OsIr3Al4 (P4/mmm) | DFT (r2SCAN) | V/N: 13.4 Å³ per atom
luzonite-type In3GaAs4 (P-43m) | r²SCAN+rVV10 | V/N: 26.6 Å³ per atom
Hg2GeSe4 (Fddd) | r²SCAN+rVV10 | V/N: 27.3 Å³ per atom [measured: Hg2GeSe4 (I-4): volume = 25.87 Å³/atom (150 K, diffraction)]
Ti4Rh3 (R-3) | DFT (r2SCAN) | V/N: 14.8 Å³ per atom
SrPd2Ge (R-3m) | DFT (r2SCAN) | V/N: 21.9 Å³ per atom
KCdGaAs2 (Pnma) | HSE06+D3 | V/N: 24.2 Å³ per atom
Sb2TeS2 (R3m) | r²SCAN+rVV10 | V/N: 26.9 Å³ per atom
BaMo2O6 (Fm-3m) | r²SCAN+rVV10 | V/N: 13.3 Å³ per atom